Formula & Symmetry & System & Functional & Remark & Result & measured \\
\hline
alpha-cristobalite SiO2 & - & - & DFT-PBE & - & lowest optical phonon frequency at Γ (imaginary shown as negative) 38.90 1/cm; one-third of the trace of the high-frequency dielectric tensor 2.220; isotropically averaged refractive index n(λ → ∞) 1.490; optical anisotropy Δn (ne − no) -0.003 & electronic permittivity 2.21 (in the basal plane), refractive index 1.48 (low (α) cristobalite, at 589 nm, mean index), size of the birefringence 0.003 (α-cristobalite, single crystal, average value for the natural mineral) \\
RbNbF3 & Pm-3m & at 4 GPa & DFT-PBE & - & length of lattice vector a 4.293 Å; density 4.938 g/cm^3; mean nearest-neighbor separation 2.325 Å; shortest F nearest-neighbour distance 2.147 Å; maximum distance from F to its first-shell neighbors 2.147 Å; volume strain εV -4.959 % & - \\
ordered Ca0.5Sr0.5SnO3 & P4/mmm & - & MACE-MPA-0 (machine-learned potential) & - & G_VRH 82.60 GPa; polycrystalline Young's modulus (Hill) 208.4 GPa; elastic constant C11 279.7 GPa; elastic constant C12 79.65 GPa; elastic constant C13 77.46 GPa; elastic constant C33 282.8 GPa & - \\
ordered Ba0.5Sr0.5TiO3 & Pmm2 & +2.25% strain applied along the [100] axis & vdW-DF-cx & - & E_strained − E_unstrained 4.794 meV/atom; σ (uniaxial, tension positive) 5.477 GPa & - \\
Cu2CoSnSe4 & C2 & - & TPSS & - & magnetization M 0.00 μ_B/atom & - \\
Ge8SSe7 & Cm & -1.5% uniaxial strain along [010] & rev-vdW-DF2 & - & length of lattice vector a 8.934 Å; unit-cell parameter b 7.609 Å; c 10.95 Å; density 5.201 g/cm^3; mean nearest-neighbor separation 2.556 Å; shortest Se nearest-neighbour distance 2.583 Å & - \\
MoTi7N8 & P2/m & - & PET-OMAD-S (machine-learned potential) & without LO-TO splitting & highest optical phonon frequency at Γ 624 1/cm & - \\
FeO & Fm-3m & +1% biaxial strain in the (001) plane, other dimensions held & PW91 & - & D(E) averaged from about 0.2 eV below to about 0.2 eV above EF 0.640 states/eV per atom; average Fermi velocity 3.158 10⁵ m/s; spin polarisation near the Fermi level -99.87 %; max. atomic spin moment ms 3.646 μB & FeO (Fm-3m): ordered moment 4.03 μB (for Fe, for the composition Fe₀.₉₉O, at 8 K, by neutron diffraction, on a powder) \\
ordered Hf0.5Zr0.25Ti0.25O2 & Pmm2 & - & SevenNet-l3i5 (machine-learned potential) & - & cell volume per atom 11.1 Å³/atom & - \\
Ge5Si & Imm2 & +1.5% (001) biaxial strain & HSE06@PBE & - & calculated E_gap 0.69 eV & - \\
ordered Tl3Si0.5Ge0.5F7 & Cmmm & - & revPBE & doubtful & hole eff. mass (directional harmonic avg.) 1.203 m₀ & - \\
AlCu & Pmmn & +2.4% (010) biaxial strain & DFT (r2SCAN) & without LO-TO splitting & highest optical phonon frequency at Γ 341 1/cm & - \\
trigonal Te & P3_121 & - & PET-OMat-S+D3(BJ) (machine-learned potential) & - & G_VRH 12.42 GPa; polycrystalline Young's modulus (Hill) 33.20 GPa; elastic constant C11 44.69 GPa; elastic constant C12 20.60 GPa; elastic constant C13 37.97 GPa; elastic constant C33 54.25 GPa & shear modulus 16.7 GPa (polycrystal, 298 K), Young's modulus 42 GPa (hexagonal), C11 32.7 GPa (single crystal, 295 K, sound velocity), C12 8.45 GPa (single crystal), C13 24.5 GPa (single crystal), C33 70.8 GPa (trigonal, single crystal, 298 K) \\
graphite (C) & P6_3/mmc & +1% (0001) biaxial strain & r2SCAN+rVV10 & - & cell volume per atom 8.9 Å³/atom & unstrained C (P63/mmc): volume 8.82 Å³/atom (diffraction) \\
wurtzite GaAs & P6_3mc & - & r2SCAN+D3(BJ) & - & calculated Eg^dir 1.079 eV & GaAs (cubic, F-43m): band gap 1.35 eV \\
Ba2HgCuO4 & P4/mmm & +0.8% biaxial strain in the (100) plane & DFT-PBEsol & - & cell volume per atom 18.2 Å³/atom & - \\
Ge2SbInTe5 & P3m1 & +2.4% (0001) biaxial strain & r2SCAN+rVV10 & - & lattice strain perpendicular to the (0001) planes -3.086 % & - \\
ThPt2Si2 & P4/nmm & -1% biaxial strain in the (001) plane & DFT (r2SCAN) & - & cell volume per atom 17.8 Å³/atom & - \\
ordered Cd0.5Hg0.5S0.5Te0.5 & Pmm2 & +2% (001) biaxial strain & Stillinger-Weber (force field) & - & cell volume per atom 29.6 Å³/atom & - \\
CdInAlO4 & R3m & -0.5% strain applied along the [0001] axis & DFT-PBEsol & without LO-TO splitting & highest optical phonon frequency at Γ 675 1/cm & - \\
ordered Hf0.4Ti0.6N & I4/mmm & - & DFT-PBEsol & - & calculated E_gap 0.00 eV & - \\
Ge3SiO8 & C2/m & -1% uniaxial strain along [001] & LAK & - & me* 0.32 m₀ & - \\
TiS2 & P-3m1 & +1.5% (0001) biaxial strain & DFT (LDA) & doubtful & D(E) averaged from about 0.2 eV below to about 0.2 eV above EF 0.195 states/eV per atom & - \\
W2Mo2S3Se5 & Pm & -1.2% biaxial strain in the (001) plane & GFN1-xTB (tight binding) & - & cell volume per atom 18.1 Å³/atom & - \\
ordered MnHf0.5Ti0.5O3 & R3 & - & DFT (LDA) & - & cell volume per atom 10.6 Å³/atom & - \\
Nb3WS4Se4 & - & sheet, uniaxial strain of +1% in the sheet plane, transverse to the shortest primitive vector & DFT-PBE & - & calculated E_gap 0.00 eV & - \\
BC8 Sn & - & - & DFT (r2SCAN) & - & D(E) averaged from about 0.2 eV below to about 0.2 eV above EF 0.258 states/eV per atom; energy difference ΔE relative to the diamond-type (A4) structure 97.86 meV/atom & - \\
CdS & P63mc & - & DFT-PBE & doubtful & ε(0) 10.2 & CdS (wurtzite, P63mc): static permittivity 9.12 (one of two listed values) \\
YInN2 & R-3m & - & DFT-PBE & - & hole eff. mass (directional harmonic avg.) 0.650 m₀ & - \\
TiGeSi & C2/c & -1.6% (001) biaxial strain & BLYP & - & D(E) averaged from about 0.2 eV below to about 0.2 eV above EF 0.383 states/eV per atom; E_strained − E_unstrained 5.592 meV/atom; average of the two in-plane principal stresses (tension taken as positive) -3.478 GPa & - \\
MoReS2Se2 & - & sheet & WC & - & D(E) averaged from about 0.2 eV below to about 0.2 eV above EF 0.514 states/eV per atom & - \\
BaPbTi2O6 & I4mm & +2% biaxial strain in the (110) plane & DFT-PBE & - & lowest optical phonon frequency at Γ (imaginary shown as negative) 80.68 1/cm; one-third of the trace of the high-frequency dielectric tensor 5.587; isotropically averaged refractive index n(λ → ∞) 2.364 & - \\